compound & space group & case & measured & method & result \\
\hline
MgZnPb$_2$As$_4$ & I$\bar{4}$, No. 82 & - & - & PET-OMat-S (machine-learned potential) & softest optical mode frequency at q = 0 (negative if unstable) 45.23 cm^-1 \\
PdSeO$_4$ & C2/c, No. 15 & - & a = 8.171, b = 5.286, c = 8.115 Å (single crystal, single-crystal X-ray diffraction, on the paper's own axes) & DFT-PBEsol & crystallographic density D$_x$ 4.366 g/cc; avg. NN distance r$_{NN}$ 1.742 angstrom; lattice constant a 7.814 angstrom; unit-cell parameter b 6.410 angstrom; unit-cell parameter c 7.665 angstrom; lattice parameter β (conventional cell) 98.81 degrees \\
GaSiSb & P$\bar{3}$m1, No. 164 & - & - & DFT (LDA) & softest optical mode frequency at q = 0 (negative if unstable) 39.74 cm^-1 \\
MnP-type PdSi & - & ε$_{biax}$ = -3% in the (001) plane, all other strains zero & - & DFT-HSE06 & electronic DOS in a window of about ±0.2 eV centered on the Fermi energy 0.213 states/eV per atom; strain energy 32.44 meV per atom; mean biaxial stress (tension positive) -12.69 GPa \\